Calculated properties

DFT-r2SCAN run on InAlO3 [P63/mmc] finished: lattice parameter along the a axis = 3.253 angstrom, unit cell dimension c = 11.88 angstrom
DFT (LDA) run on Cd₂CuGe₂O₈Zn [Pm] finished: magnetic moment = 0.07 Bohr magnetons per atom
r²SCAN+rVV10 run on β-Y2Si2O7 [C2/m], (110) surface, 10.7 Å film finished: ionization energy = 6.51 eV
HSE06@PBE run on AlGaO₃(010) surface [Cc], t_film = 11.2 Å finished: calculated band gap Eg = 4.89 eV [observed: AlGaO3 (alloy, R-3c): band gap = 6.45 eV (film, XPS energy-loss onset)]
PET-OMat-S (machine-learned potential) run on rhombohedral As finished: highest zone-center phonon frequency of the computed cell = 257.0 cm^-1
DFT-r2SCAN run on GePt₃Si [Cmcm] (remark: doubtful: it includes the strain energy of another functional's geometry) finished: ΔEf = -0.57 eV per atom
RPBE run on Ag₂HgSr(001) surface [Cmcm], t_film = 15.1 Å finished: calculated band gap Eg = 0.00 eV
r²SCAN+rVV10 run on L10 FeNi(101) surface [P4/mmm], t_film = 8.2 Å (remark: doubtful: it includes the strain energy of another functional's geometry) finished: surface energy per unit area = 2.65 J m⁻²
PBE+D3(BJ) run on BAl2P2As [Imm2], (100) surface, 5.5 Å film finished: calculated direct band gap = 0.422 eV
DFT-PBE run on HfGa [P-6m2], (11-20) surface, 9.4 Å film finished: average DOS within approximately ±0.2 eV of the Fermi level = 0.863 states/eV per atom
HSE06@PBE run on Cl₂Zn [P4₂/nmc], 2D sheet, 3 ML finished: ionization energy = 8.76 eV
PBEsol+D3(BJ) run on AgCuSn, (001)-oriented film, ≈13 Å thick, Sn → Au substitution at the outermost Sn sites (remark: doubtful) finished: WF = 4.58 eV
optB88-vdW run on graphite (C) [P6₃/mmc] finished: atomic volume = 8.8 Å3/atom [observed: volume = 8.82 Å³/atom (diffraction)]
DFT (LDA) run on Hf3Ge2 [P4/mbm], (100) surface, 14.2 Å film finished: average DOS within approximately ±0.2 eV of the Fermi level = 0.856 states/eV per atom
DFT-r2SCAN run on Mg2SnZrO6 [I4/m] finished: me* = 0.34 m_e
DFT-r2SCAN run on Cd₂Se₂TeZn(112̄0) surface [P3m1], t_film = 6.6 Å finished: surface energy per unit area = 0.37 J m⁻²
revTPSS run on Re₈Ti₃Zr [P3m1] (remark: doubtful: it includes the strain energy of another functional's geometry) finished: enthalpy of mixing ΔH_mix from the P63/mmc end members ZrRe₂ and TiRe₂ = 3.890 meV atom⁻¹
DFT-PBEsol run on corundum-type In₂O₃(0001) surface [R3̄c], t_film = 4.8 Å finished: surface energy per unit area = 1.25 J m⁻²
PET-OMat-S (machine-learned potential) run on Al₂Ga₃NP₄ [R3m] finished: elastic stiffness constant C44 = 42.65 GPa
DFT-r2SCAN run on Ag₃CuNi₂Sn₂ [Amm2] finished: average DOS within approximately ±0.4 eV of the Fermi level = 0.460 states/eV per atom
DFT-PBE run on AsPtSr [P6₃/mmc], neutral strontium vacancy defect (Vac_Sr), 24-atom supercell, referenced to the pure elements finished: E_form = 3.96 eV
DFT-r2SCAN run on beta-Ge3N4 [P63/m], neutral Ge vacancy, 28-atom cell finished: net spin magnetisation per cell = 4 μB, maximum local spin moment = 0.809 μB
DFT (LDA) run on FeS₄Ti₂ [C2/m] finished: ΔEf = -1.41 eV per atom
PW91 run on AlGa₃O₆ [R3], neutral aluminum vacancy defect (Vac_Al), 40-atom supercell, referenced to the pure elements (remark: doubtful: it includes the strain energy of another functional's geometry) finished: E_form = 12.43 eV
DFT-PBEsol run on Cu₂Pt(001) surface [I4/mmm], t_film = 4.9 Å finished: surface energy per unit area = 1.87 J m⁻²
DFT-PBEsol run on Ba₄GeIn₂Mg₂Si₃ [Fmm2] finished: average DOS within approximately ±0.4 eV of the Fermi level = 0.487 states/eV per atom, enthalpy of mixing ΔH_mix from the Pmm2 end members Ba₂MgInGe₂ and Ba₂MgInSi₂ = 1.293 meV atom⁻¹
DFT-r2SCAN run on C₃NbTaTi(112̄0) surface [P3m1], t_film = 4.6 Å finished: average DOS within approximately ±0.2 eV of the Fermi level = 0.497 states/eV per atom
DFT-PBEsol run on CoPdNi [P-3m1], Zn substituting for Co, 25% Zn finished: lattice parameter along the a axis = 2.609 angstrom, unit cell dimension c = 12.40 angstrom, avg. dopant–NN distance (12 neighbors) = 2.591 angstrom, lattice volume change on a per-atom basis = 1.596 %
DFT-PBEsol run on InN₂Sc [P6̄m2], neutral nitrogen self-interstitial (Nᵢ), 32-atom supercell, referenced to the pure elements finished: E_form = 2.38 eV
PET-OMAD-S+D3(BJ) (machine-learned potential) run on Be2BrCl3 [Cm] finished: incompressibility = 13 GPa
DFT-PBEsol run on β-Mg₂O₇P₂(110) surface, t_film = 15.0 Å finished: CBM depth below vacuum = 2.32 eV
DFT (LDA) run on Ge₂Si₃ [C2/m], boron substituting for silicon (B_Si) (site 2 of 3), 16.7% B doping finished: calculated highest occupied to lowest unoccupied eigenvalue gap = 0.000 eV